DFT results

According to PBE+D3(BJ), TaSnS3Te in P3m1 has a cell volume per atom of 22 Å3/atom. According to PBEsol, trigonal hafnium molybdenum chromium nitride (Hf$_3$Mo$_2$CrN$_6$) in P3m1, no. 156 (+2% uniaxial strain along [11-20]) (remark: not the ground state) has a cell volume per atom of 11 Å3/atom. At the PET-OMAD-S+D3(BJ) (machine-learned potential) level, tetragonal Ga$_5$P$_2$As$_3$ in I$\bar{4}$m2, no. 119 (-1% uniaxial strain along [100]) shows a cell volume per atom of 21 Å3/atom. At the LAK level, orthorhombic Ni$_3$Cu$_3$Sn$_2$ intermetallic in Amm2, no. 38 shows a cell volume per atom of 14 Å3/atom. According to PBE, PtSi in F-43m has a cell volume per atom of 20 Å3/atom. Experiment gives PtSi (Pnma) a volume of 14.95 Å³/atom (diffraction). At the PET-OMAD-S+D3(BJ) (machine-learned potential) level, LiSbS3 in R3c shows a cell volume per atom of 19 Å3/atom. According to PBEsol, Al6As5Sb in Cm has a cell volume per atom of 24 Å3/atom. At the MACE-MPA-0 (machine-learned potential) level, α-Ga2O3 in R-3c (-0.75% uniaxial strain along [1-100]) shows a cell volume per atom of 10 Å3/atom. In the lab, unstrained Ga2O3 (C2/m) shows a volume of 10.44 Å³/atom (273 K, diffraction). At the LDA level, tetragonal InB$_2$AsSb$_2$ in I$\bar{4}$m2, no. 119 shows a cell volume per atom of 21 Å3/atom. According to optB88-vdW, tetragonal MoVAl intermetallic in I4mm, no. 107 has a cell volume per atom of 15 Å3/atom. At the PBE level, orthorhombic Fe$_2$PtNi$_5$ intermetallic in Pmmm, no. 47 (-3% biaxial strain in the (001) plane) shows a cell volume per atom of 11 Å3/atom. According to PBE, Al3SbP2 in Cc has a cell volume per atom of 24 Å3/atom. According to PBEsol, Pb2CGe in P-4m2 has a cell volume per atom of 25 Å3/atom. At the SevenNet-0 (machine-learned potential) level, rhombohedral zinc indium aluminum oxide (Zn$_2$InAl$_3$O$_8$) in R$\bar{3}$m, no. 166 shows a cell volume per atom of 11 Å3/atom. According to r2SCAN, tetragonal Ge in I4/mmm, no. 139 has a cell volume per atom of 19 Å3/atom. Experimentally, Ge (Fd-3m) has a volume of 22.64 Å³/atom (298 K, diffraction). At the PBE level, trigonal Ga$_2$NP in P3m1, no. 156 (+1.5% biaxial strain in the (0001) plane) shows a cell volume per atom of 17 Å3/atom. At the PET-MAD-S 1.6+D3(BJ) (machine-learned potential) level, orthorhombic yttrium scandium indium nitride (YScInN$_3$) in Imm2, no. 44 shows a cell volume per atom of 13 Å3/atom. According to PBEsol, cubic titanium chromium nitride (TiCrN$_2$) in Fd$\bar{3}$m, no. 227 has a cell volume per atom of 9 Å3/atom. According to SevenNet-l3i5 (machine-learned potential), cubic Tl₃RuF₆ in Fm-3m has a cell volume per atom of 20 Å3/atom. At the PET-OMAD-S (machine-learned potential) level, tetragonal Ti$_2$Ta$_2$NbCo$_5$ intermetallic in P4/mmm, no. 123 (+3% biaxial strain in the (110) plane) shows a cell volume per atom of 13 Å3/atom. At the PET-OMAD-S (machine-learned potential) level, tetragonal P$_2$Se in I4$_1$/amd, no. 141 shows a cell volume per atom of 17 Å3/atom. According to PBE+D3(BJ), cubic lithium silver antimonide (LiAg$_2$Sb) in Fm$\bar{3}$m, no. 225 has a cell volume per atom of 18 Å3/atom. According to LDA, Ta3Nb2C5 in C2/m has a cell volume per atom of 11 Å3/atom. According to r2SCAN+D3(BJ), monoclinic ReMo$_3$S$_4$Te$_4$ in Pm, no. 6 (at 2 GPa) has a cell volume per atom of 20 Å3/atom. At the PBE level, trigonal Mo$_2$Hf$_4$BN in P$\bar{3}$m1, no. 164 shows a cell volume per atom of 16 Å3/atom. At the LDA level, cubic rubidium calcium cadmium chloride (Rb$_4$Ca$_3$CdCl$_{12}$) in Im$\bar{3}$m, no. 229 (+1.5% uniaxial strain along [001]) shows a cell volume per atom of 28 Å3/atom. At the SevenNet-l3i5 (machine-learned potential) level, rock-salt NbC in Fm$\bar{3}$m, no. 225 shows a cell volume per atom of 11 Å3/atom. Measurements on it find a volume of 11.16 Å³/atom (diffraction). According to PBEsol+D3(BJ)-ATM, trigonal Al$_2$PAs in P3m1, no. 156 has a cell volume per atom of 21 Å3/atom. According to PBEsol, monoclinic barium lead zirconium oxide (BaPbZr$_2$O$_6$) in Pm, no. 6 has a cell volume per atom of 15 Å3/atom. At the PBE level, chalcopyrite GaCuSe$_2$ shows a cell volume per atom of 23 Å3/atom. Measurements on GaCuSe2 (I-42d) find a volume of 21.76 Å³/atom (293 K, diffraction). At the r2SCAN level, tetragonal strontium copper oxide (SrCu$_2$O$_2$) in I4$_1$/amd, no. 141 shows a cell volume per atom of 15 Å3/atom. According to PET-MAD-S 1.6 (machine-learned potential), Cd2V2O7 in C2/m has a cell volume per atom of 14 Å3/atom. Experiment gives Cd2V2O7 (P-1) a volume of 12.79 Å³/atom (296 K, diffraction).